Crystal & Space group & Case & Functional & Remark & Cell volume per atom [Å³/atom] & expt. \\
\hline
tetragonal CaTiNbIr$_2$ & #119 & - & r2SCAN & - & 20 & - \\
hexagonal LuCuSi & #186 & - & PET-MAD-S 1.6 (machine-learned potential) & doubtful & 17 & LuCuSi (P63/mmc): volume 17.33 Å³/atom (diffraction) \\
orthorhombic Li$_2$GeSe$_3$ & #44 & +2% biaxial strain in the (001) plane & LDA & - & 23 & - \\
Cu3Au-type Pd$_3$Sn & - & +1% biaxial strain in the (110) plane & r2SCAN & - & 16 & unstrained Pd3Sn (Pm-3m): volume 15.71 Å³/atom (diffraction) \\
tetragonal Hf$_2$Sn$_2$O & #123 & - & PBEsol & - & 19 & - \\
trigonal SrGe$_2$Te$_3$ & #164 & - & M06-SX & - & 30 & - \\
rhombohedral Ga$_3$BP$_4$ & #160 & - & GFN1-xTB (tight binding) & - & 20 & - \\
zincblende ZnS & #216 & -2% uniaxial strain along [001] & r2SCAN & - & 19 & unstrained ZnS (F-43m): volume 19.09 Å³/atom (diffraction) \\
CsCl-type LiPd & Pm-3m & - & r2SCAN & - & 13 & volume 13.31 Å³/atom (diffraction) \\
wurtzite-kesterite Ag$_2$ZnSnS$_4$ & - & +0.75% biaxial strain in the (001) plane & HSE06 & - & 24 & - \\
ScHfIr2 & Cmmm & - & PBEsol & - & 17 & - \\
rhombohedral KHCl$_2$ & #166 & - & r2SCAN & - & 31 & - \\
trigonal RbKSSe & #156 & - & SOGGA11 & - & 45 & - \\
B2 PdAl & #221 & +2.4% biaxial strain in the (001) plane & PET-MAD-S 1.6 (machine-learned potential) & - & 14 & - \\
Y2VSbO8 & I-4m2 & - & PBEsol & - & 14 & - \\
Sc3AlN4 & I4/mmm & - & r2SCAN & - & 11 & - \\
YAgOS & R-3m & - & SevenNet-l3i5 (machine-learned potential) & - & 18 & - \\
hexagonal WZrGe$_2$ & #187 & - & r²SCAN+SOC & - & 17 & - \\
orthorhombic GaAl$_2$P$_2$N & #44 & - & PET-OMAD-S+D3(BJ) (machine-learned potential) & - & 16 & - \\
monoclinic MgZnZrTiN$_4$ & #10 & - & PBEsol & - & 10 & - \\
rhombohedral SnPbSi$_2$ & #160 & - & LDA & - & 28 & - \\
CaPbHf2O6 & Imm2 & +1% biaxial strain in the (100) plane & SevenNet-0 (machine-learned potential) & - & 14 & - \\
tetragonal SrPtMg$_2$Si & #107 & - & r2SCAN & - & 22 & - \\
rhombohedral V$_3$Mo$_3$Ge$_2$ & #155 & - & HSE06 & - & 14 & - \\
orthorhombic WInO$_4$ & #65 & - & TPSS & - & 12 & - \\
orthorhombic Pb$_2$Sb$_2$O$_4$BrCl & #38 & +1.6% uniaxial strain along [001] & PBEsol & - & 19 & - \\
trigonal Ti$_6$P & #162 & - & PET-OMAD-S (machine-learned potential) & - & 17 & - \\
tetragonal SrLiO$_2$ & #123 & - & PBEsol+D3(BJ) & - & 13 & - \\
tetragonal CaAgO$_2$ & #123 & - & PBEsol & - & 13 & - \\
orthorhombic Al$_6$CuNi$_5$ & #71 & - & EAM (force field) & - & 16 & - \\
tetragonal NaCdPO$_4$ & #82 & +1.5% biaxial strain in the (100) plane & MACE-MPA-0 (machine-learned potential) & - & 16 & unstrained NaCdPO4 (Pna21): volume 12.71 Å³/atom (diffraction) \\
tetragonal Al$_4$SnAs$_2$Se & #121 & - & PBEsol & doubtful: two programs disagree under PBEsol & 25 & - \\